Calculations on Bi2K [Fd-3m] with r2SCAN (remark: doubtful) yield an electronic DOS in a window of about ±0.2 eV centered on the Fermi energy of 0.609 states/eV per atom.
With PET-OMAD-S (machine-learned potential), we obtain for HgSb3 [Pm-3m] a lowest optical-branch frequency at the BZ center (negative for an imaginary mode) of -42.73 cm-1.
Calculations on CoCaNaF6 [C2/c] with r2SCAN yield a calculated band gap on the k-point mesh, which may exceed the true gap (0 if below 0.1 eV) of 0.98 eV.
With PBE, we obtain for AlCrB3 [Cm] (remark: doubtful: it includes the strain energy of another functional's geometry) a ΔEf of -0.1 eV/atom.
Calculations on ordered In0.5Ga0.5S [P-6m2] (same cell size and shape as InGaSe2) with PBE+D3(BJ) yield a lowest optical-branch frequency at the BZ center (negative for an imaginary mode) of 20.37 cm-1.
With PBE, we obtain for ordered Cd0.5Hg0.5Te [P-6m2] (pressurized to 2 GPa) a mean Fermi speed of 3.529 10⁵ m/s.
With PET-OMAD-S (machine-learned potential), we obtain for cubic SrTiO3 [Pm-3m] (-3% biaxial strain in the (111) plane) (remark: without LO-TO splitting) a highest-frequency Γ mode without LO–TO splitting of 597 cm-1. Measurements on unstrained SrTiO3 (cubic perovskite, Pm-3m) find a highest zone-centre phonon of 544 cm⁻¹ (single crystal, 300 K, infrared ellipsometry).
Calculations on Ag2ClF [P4/mmm] with PBE yield a lowest optical-branch frequency at the BZ center (negative for an imaginary mode) of -31.92 cm-1, an ε∞ (isotropic average) of 4.628, a n∞ (orientational average) of 2.151 and a refractive index difference ne − no of 0.067.
Calculations on Ru3ThSi2 [P6/mmm] with PET-OMat-S (machine-learned potential) (remark: without LO-TO splitting) yield a highest-frequency Γ mode without LO–TO splitting of 426 cm-1.
With LDA, we obtain for CdPbS2 [P-4m2] (on the lattice of CdHgS2) a mean nearest-neighbour distance of 2.451 Å and an average distance from the Pb site to its 4 nearest neighbors of 2.644 Å.
Calculations on Mo2InCsO8 [P-3m1] with PET-OMat-S (machine-learned potential) yield an atomic volume of 21 Å³/atom.
Calculations on ordered Si3.5Ge0.5C3 [Imm2] (+1.6% strain along the [001] axis, no transverse cell relaxation) with PET-OMat-S (machine-learned potential) yield a strain energy of 2.829 meV/atom and a σ (uniaxial, tension positive) of 4.930 GPa.
With r2SCAN, we obtain for BaCaZr2O6 [P4/mmm] a calculated lowest direct bandgap of 4.142 eV.
Calculations on hcp Co [P63/mmc] with PBEsol yield a compression modulus of 247 GPa. Experimentally, it has a bulk modulus of 191.4 GPa (hcp).
Calculations on AlCuAgPt [Pmmm] with PET-OMat-S (machine-learned potential) yield a lowest optical-branch frequency at the BZ center (negative for an imaginary mode) of 80.25 cm-1.
With r2SCAN+rVV10, we obtain for Re2SSe3 [P3m1] (on the lattice of W2SSe3) an electronic DOS in a window of about ±0.2 eV centered on the Fermi energy of 0.812 states/eV per atom.